Computed values

With PET-MAD-S 1.6 (machine-learned potential), we obtain for ZrTaNb4N6 in P3m1 a shear modulus (Hill average) of 179.3 GPa, a Young's modulus (Hill average) of 432.1 GPa, an elastic constant C11 of 485.9 GPa, an elastic constant C12 of 161.8 GPa, an elastic constant C13 of 84.44 GPa and an elastic constant C33 of 564.5 GPa.
Calculations on the Fe-Pt-Co compound FePtCo6 in Cmcm with PET-OMat-S (machine-learned potential) yield a shear modulus (Hill average) of 83.20 GPa, a Young's modulus (Hill average) of 213.5 GPa, a Poisson's ratio (Hill average) of 0.283, a longitudinal speed of sound in a polycrystal of 5.054 km/s, a transverse speed of sound in a polycrystal of 2.780 km/s and an elastic Debye temperature of 406.9 K.
Calculations on Sn3Si5C4Ge4 in P3m1 with PET-OMAD-S (machine-learned potential) yield a shear modulus (Hill average) of 47.13 GPa, a Young's modulus (Hill average) of 121.6 GPa, an elastic constant C11 of 145.7 GPa, an elastic constant C12 of 60.46 GPa, an elastic constant C13 of 64.25 GPa and an elastic constant C33 of 214.0 GPa.
When Te (P3121) is measured, the shear modulus is 16.7 GPa (polycrystal, 298 K), the Young's modulus is 41 GPa, the C11 is 34.4 GPa (single crystal), the C12 is 9.1 GPa (single crystal), the C13 is 25.7 GPa (single crystal) and the C33 is 70 GPa (trigonal, single crystal). Calculations on trigonal Te in P3121 with DFT (LDA) yield a shear modulus (Hill average) of 25.05 GPa, a Young's modulus (Hill average) of 62.09 GPa, an elastic constant C11 of 59.37 GPa, an elastic constant C12 of 15.03 GPa, an elastic constant C13 of 35.60 GPa and an elastic constant C33 of 89.16 GPa.
Calculations on BaSrMg4P4 (barium strontium magnesium phosphide) in P-3m1 with PET-MAD-S 1.6 (machine-learned potential) yield a shear modulus (Hill average) of 42.17 GPa, a Young's modulus (Hill average) of 99.70 GPa, an elastic constant C11 of 106.1 GPa, an elastic constant C12 of 26.61 GPa, an elastic constant C13 of 25.45 GPa and an elastic constant C33 of 103.1 GPa.
Calculations on In4PbSi (indium lead silicide) in R3m with MACE-MPA-0 (machine-learned potential) yield a shear modulus (Hill average) of 4.78 GPa, a Young's modulus (Hill average) of 13.64 GPa, an elastic constant C11 of 34.35 GPa, an elastic constant C12 of 28.17 GPa, an elastic constant C13 of 30.94 GPa and an elastic constant C33 of 35.89 GPa.
Calculations on WMoGeSi3 in Cm with PET-MAD-S 1.6 (machine-learned potential) yield a shear modulus (Hill average) of 164.7 GPa and a Young's modulus (Hill average) of 382.1 GPa.
Calculations on SnSi4C5 in R3m with GFN1-xTB (tight binding) yield a shear modulus (Hill average) of 123.4 GPa, a Young's modulus (Hill average) of 307.1 GPa, an elastic constant C11 of 408.1 GPa, an elastic constant C12 of 119.6 GPa and an elastic constant C13 of 84.41 GPa.
With r2SCAN+rVV10, we obtain for Mg3ZnO4 (magnesium zinc oxide) in Cmmm a shear modulus (Hill average) of 117.0 GPa, a Young's modulus (Hill average) of 287.4 GPa and an energy relative to the R-3m structure of -1.74 meV/atom.
Calculations on RbCSeF3 in P2_1/c with DFT-PBEsol yield a shear modulus (Hill average) of 3.79 GPa, a Young's modulus (Hill average) of 9.95 GPa, a Poisson's ratio (Hill average) of 0.312, a longitudinal speed of sound in a polycrystal of 2.164 km/s and a transverse speed of sound in a polycrystal of 1.132 km/s.
Calculations on Ga4PAs3 in Pmm2 with DFT-r2SCAN yield a shear modulus (Hill average) of 50.78 GPa, a Young's modulus (Hill average) of 124.8 GPa, a Poisson's ratio (Hill average) of 0.228, a Vickers hardness (empirical estimate) of 7.668 GPa and a longitudinal speed of sound in a polycrystal of 5.360 km/s.
With PET-OMat-S (machine-learned potential), we obtain for the Mn-Cu-Zn compound Mn3CuZn4 in Cmmm a shear modulus (Hill average) of 45.53 GPa, a Young's modulus (Hill average) of 117.0 GPa, a Poisson's ratio (Hill average) of 0.285, a longitudinal speed of sound in a polycrystal of 4.485 km/s, a transverse speed of sound in a polycrystal of 2.460 km/s and an elastic Debye temperature of 342.8 K.
Calculations on Cu5FBr4 in I4/mmm with GFN1-xTB (tight binding) yield a shear modulus (Hill average) of 7.59 GPa, a Young's modulus (Hill average) of 21.86 GPa, an elastic constant C11 of 78.26 GPa, an elastic constant C12 of 50.18 GPa and an elastic constant C13 of 47.89 GPa.
With PET-OMat-S (machine-learned potential), we obtain for Fe5B2Sn in I4/mcm a shear modulus (Hill average) of 74.03 GPa, a Young's modulus (Hill average) of 190.9 GPa, an elastic constant C11 of 258.2 GPa, an elastic constant C12 of 101.6 GPa, an elastic constant C13 of 124.4 GPa and an elastic constant C33 of 167.8 GPa.
With MACE-MPA-0 (machine-learned potential), we obtain for Li5AgO2S in P4/mmm a shear modulus (Hill average) of 31.64 GPa, a Young's modulus (Hill average) of 79.82 GPa, an elastic constant C11 of 95.11 GPa, an elastic constant C12 of 17.98 GPa, an elastic constant C13 of 42.35 GPa and an elastic constant C33 of 119.4 GPa.
Calculations on AlGa2P3 in P3m1 (on the lattice of AlGa2As3) with DFT-PBEsol yield a shear modulus (Hill average) of 45.05 GPa, a Young's modulus (Hill average) of 103.0 GPa, an elastic constant C11 of 113.7 GPa, an elastic constant C12 of 18.70 GPa and an elastic constant C13 of 11.96 GPa.
Calculations on CuPt-ordered InGaAs2 in R3m with DFT-PBE (remark: doubtful) yield a shear modulus (Hill average) of 29.78 GPa, a Young's modulus (Hill average) of 75.27 GPa, a Poisson's ratio (Hill average) of 0.264, a Vickers hardness (empirical estimate) of 4.496 GPa, a longitudinal speed of sound in a polycrystal of 4.225 km/s and a transverse speed of sound in a polycrystal of 2.393 km/s.
With PET-OMat-S (machine-learned potential), we obtain for the Ta-Ru-Co-Ti compound TaRuCoTi in P4mm a shear modulus (Hill average) of 75.05 GPa, a Young's modulus (Hill average) of 200.3 GPa, an elastic constant C11 of 302.2 GPa, an elastic constant C12 of 132.7 GPa, an elastic constant C13 of 165.3 GPa and an elastic constant C33 of 285.3 GPa.
Calculations on T2-Ta5B2Si in I4/mcm with PET-OMat-S (machine-learned potential) yield a shear modulus (Hill average) of 174.0 GPa, a Young's modulus (Hill average) of 421.9 GPa, an elastic constant C11 of 479.4 GPa, an elastic constant C12 of 111.0 GPa, an elastic constant C13 of 143.5 GPa and an elastic constant C33 of 444.8 GPa.
Calculations on In3Ga2AlP6 (indium gallium aluminum phosphide) in Cm with PET-OMAD-S (machine-learned potential) yield a shear modulus (Hill average) of 34.92 GPa and a Young's modulus (Hill average) of 90.02 GPa.
Calculations on KNaGeF6 in F-43m with DFT-PBE yield a shear modulus (Hill average) of 16.71 GPa, a Young's modulus (Hill average) of 42.84 GPa, an elastic constant C11 of 61.74 GPa, an elastic constant C12 of 18.19 GPa and an elastic constant C44 of 13.98 GPa.
In the lab, InAs (F-43m) shows a shear modulus of 28 GPa and a Young's modulus of 74 GPa. With r2SCAN+rVV10, we obtain for wurtzite InAs in P6_3mc a shear modulus (Hill average) of 28.11 GPa, a Young's modulus (Hill average) of 72.90 GPa, an elastic constant C11 of 101.0 GPa, an elastic constant C12 of 44.72 GPa and an elastic constant C13 of 32.20 GPa.
With MACE-MPA-0 (machine-learned potential), we obtain for Li4Hg2SiGeO8 in Pm a shear modulus (Hill average) of 34.83 GPa and a Young's modulus (Hill average) of 90.00 GPa.
With PET-OMAD-S (machine-learned potential), we obtain for NaTlSb2Se4 in C2/m a shear modulus (Hill average) of 19.74 GPa, a Young's modulus (Hill average) of 50.55 GPa, a Poisson's ratio (Hill average) of 0.280, a longitudinal speed of sound in a polycrystal of 3.239 km/s, a transverse speed of sound in a polycrystal of 1.789 km/s and an elastic Debye temperature of 199.1 K.